| formula | space group | system | functional | calculated VBM–CBM gap [eV] | observed |
|---|---|---|---|---|---|
| tetragonal CeSbTe | P4/nmm, #129 | - | LDA | 0.00 | - |
| tetragonal NbRh₂Al₃(110) slab | P4/mmm, #123 | 6.2 Å film | HSE06 | 0.00 | - |
| monoclinic Pb₃S₂Br₂ | C2/m, #12 | - | HSE06 | 2.10 | - |
| tetragonal Co₄Pt₅Ni(110) slab | P4/mmm, #123 | 3.8 Å film | GGA-PBEsol | 0.00 | - |
| RbLi2SbBr6 | R-3 | (10-10) surface, 7.9 Å film | HISS+SOC | 2.74 | - |
| Sr6AlGa3As8 | P1 | - | HSE06 | 1.49 | - |
| rhombohedral Pd₂SnPbF₁₂ | R3̄m, #166 | - | mBJ | 2.45 | - |
| orthorhombic YInO₃(100) slab | - | 5.8 Å film | HISS | 4.12 | bulk YInO3 (P63cm): band gap = 3.8 eV (powder, diffuse reflectance edge) |